At the PBEsol level, Bi₂CaSrBa₂Br₂ (space group R3m) shows a mean high-frequency relative permittivity of 6.314, a zero-frequency electronic refractive index (directional average) of 2.513 and a signed birefringence (nε − nω) of -0.163.
At the LDA level, LaSrPSe (space group R3m) (remark: doubtful) shows a mean high-frequency relative permittivity of 8.780 and a zero-frequency electronic refractive index (directional average) of 2.963.
According to r²SCAN+D3(BJ), Bi₂ScNaO₆ (space group R3) (remark: doubtful) has a mean high-frequency relative permittivity of 5.836 and a zero-frequency electronic refractive index (directional average) of 2.416.
At the r²SCAN level, RbK4AuAs2 (space group R-3m) (on the lattice of RbK4AuSb2) (remark: doubtful) shows a mean high-frequency relative permittivity of 6.101 and a zero-frequency electronic refractive index (directional average) of 2.470.
According to PBEsol, AcLi₂BSe₃S (space group Cm) has a mean high-frequency relative permittivity of 6.688 and a zero-frequency electronic refractive index (directional average) of 2.586.
At the PBEsol level, CdMgAs₄ (space group P222₁) (2/2 SL) (remark: doubtful) shows a mean high-frequency relative permittivity of 13.34, an average κL at 300 K of 2.515 W/(m·K), an average lattice thermal conductivity of the isotopically pure crystal at 300 K of 2.530 W/(m·K) and a zero-frequency electronic refractive index (directional average) of 3.653.
At the AK13 level, KPt2Se3 (space group R-3m) shows a mean high-frequency relative permittivity of 7.653 and a zero-frequency electronic refractive index (directional average) of 2.766.
At the LDA level, MgBeSi2As4 (space group I-4) (remark: doubtful) shows a mean high-frequency relative permittivity of 10.99 and a zero-frequency electronic refractive index (directional average) of 3.316.
According to PBEsol, half-Heusler PbPtHf (remark: doubtful) has a mean high-frequency relative permittivity of 19.74, an average κL at 300 K of 9.293 W/(m·K), an average lattice thermal conductivity of the isotopically pure crystal at 300 K of 9.338 W/(m·K) and a zero-frequency electronic refractive index (directional average) of 4.443.
At the r²SCAN+D3(BJ)-ATM level, Sr2LuAsO6 (space group C2/m) shows a mean high-frequency relative permittivity of 3.887 and a zero-frequency electronic refractive index (directional average) of 1.972.
When CdTe (F-43m) is measured, the electronic permittivity is 7.21 and the refractive index is 2.67 (infrared). According to r²SCAN, cadmium telluride (CdTe) (space group P4₂/mnm) (remark: doubtful: two programs disagree under PBEsol) has a mean high-frequency relative permittivity of 6.961 and a zero-frequency electronic refractive index (directional average) of 2.638.
At the PBEsol level, ZnMg₃Cd₂S₆ (space group P1) shows a mean high-frequency relative permittivity of 5.060 and a zero-frequency electronic refractive index (directional average) of 2.249.
According to r²SCAN, Ti₂Mg₂SrO₇ (space group Imm2) has a mean high-frequency relative permittivity of 4.571 and a zero-frequency electronic refractive index (directional average) of 2.138.
At the r²SCAN level, Ba2BiNbO6 (space group R-3) (+2% biaxial strain in the (0001) plane) shows a mean high-frequency relative permittivity of 5.509, a zero-frequency electronic refractive index (directional average) of 2.347 and a signed birefringence (nε − nω) of -0.035.
At the PBEsol level, LaKFr₂I₆ (space group Fm3̄m) shows a mean high-frequency relative permittivity of 3.340, a zero-frequency electronic refractive index (directional average) of 1.828 and a signed birefringence (nε − nω) of 0.000.
According to r²SCAN, ZrTl₂F₆ (space group P3̄m1) (+2% equibiaxial strain in (0001)) has a mean high-frequency relative permittivity of 2.869, a zero-frequency electronic refractive index (directional average) of 1.694 and a signed birefringence (nε − nω) of -0.038.
At the SOGGA level, β-silver aluminate ([001], [010] shear strain component = +3.6%) (remark: doubtful) shows a mean high-frequency relative permittivity of 4.509 and a zero-frequency electronic refractive index (directional average) of 2.123.
At the AK13 level, Mg₂SrAs₂O₈ (space group R3̄) shows a mean high-frequency relative permittivity of 2.801, a zero-frequency electronic refractive index (directional average) of 1.673 and a signed birefringence (nε − nω) of -0.019.
At the PBEsol level, RbKHgSe (space group I-4m2) shows a mean high-frequency relative permittivity of 6.525, a zero-frequency electronic refractive index (directional average) of 2.554 and a signed birefringence (nε − nω) of -0.001.
At the PBEsol level, Zn₂HgMgTe₄ (space group P4̄m2) (remark: doubtful) shows a mean high-frequency relative permittivity of 9.293 and a zero-frequency electronic refractive index (directional average) of 3.049.
According to PBEsol, Ba₃SSe₂ (space group Immm) has a mean high-frequency relative permittivity of 5.335 and a zero-frequency electronic refractive index (directional average) of 2.310.
According to PBEsol, BiRbOTe (space group R3m) (remark: doubtful: differences from other cells or methods may come from unequal k-meshes, smearings or other settings) has a mean high-frequency relative permittivity of 10.26.
At the r²SCAN+D3(BJ) level, Ca4H6BrCl (space group C2/m) shows a mean high-frequency relative permittivity of 4.326 and a zero-frequency electronic refractive index (directional average) of 2.080.
Measurements on unstrained AgNO3 (Pbca) find a refractive index of 1.729 (at 589 nm). At the PBEsol level, silver nitrate (AgNO₃) (space group R3̄c) ([0001], [112̄0] shear strain component = +4.5%) shows a mean high-frequency relative permittivity of 4.081 and a zero-frequency electronic refractive index (directional average) of 2.020.
According to PBEsol, Y4N2BrCl5 (space group Cm) has a mean high-frequency relative permittivity of 4.175 and a zero-frequency electronic refractive index (directional average) of 2.043.
According to r²SCAN, InGaAlP2As (space group Cm) has a mean high-frequency relative permittivity of 9.325 and a zero-frequency electronic refractive index (directional average) of 3.054.
According to r²SCAN+D3(BJ), AgNaBeSiSe₄ (space group I4̄) (under uniaxial strain of -2.4% in the [110] direction) has a mean high-frequency relative permittivity of 5.880 and a zero-frequency electronic refractive index (directional average) of 2.425.
At the HLE16 level, AlNaRbCsH₆ (space group F4̄3m) (+1% equibiaxial strain in (001)) shows a mean high-frequency relative permittivity of 2.883, a zero-frequency electronic refractive index (directional average) of 1.698 and a signed birefringence (nε − nω) of -0.004.
According to r²SCAN, Rb₂SeCl₄IBr (space group I4mm) ([100], [001] shear strain component = +0.75%) has a mean high-frequency relative permittivity of 3.837 and a zero-frequency electronic refractive index (directional average) of 1.959.
At the SG4 level, double perovskite Sr2AlTaO6 (space group Fm-3m) shows a mean high-frequency relative permittivity of 4.403, a zero-frequency electronic refractive index (directional average) of 2.098 and a signed birefringence (nε − nω) of 0.000.
At the EV93 level, NaLaRuH6 (space group F-43m) shows a mean high-frequency relative permittivity of 4.963, a zero-frequency electronic refractive index (directional average) of 2.228 and a signed birefringence (nε − nω) of 0.000.
According to r²SCAN, Ca₃GeF₂ (space group Cmcm) (in the unit cell of Ca₃SnF₂) (remark: doubtful) has a mean high-frequency relative permittivity of 9.650 and a zero-frequency electronic refractive index (directional average) of 3.107.